compound & space group & functional & computed band gap [eV] & measured \\
\hline
TaNiGa & Imma & r²SCAN & 0.0 & - \\
Mg$_2$GeTe$_4$ & I$\bar{4}$ & HSE06 & 1.5 & - \\
AgPt$_2$Se$_3$ & P$\bar{3}$m1 & HSE06 & 0.6 & - \\
dicalcium lead tetraoxide & Pbam & r²SCAN & 2.0 & optical gap = 2.94 eV (from a Tauc plot, at an unstated temperature, by diffuse reflectance, on a powder) \\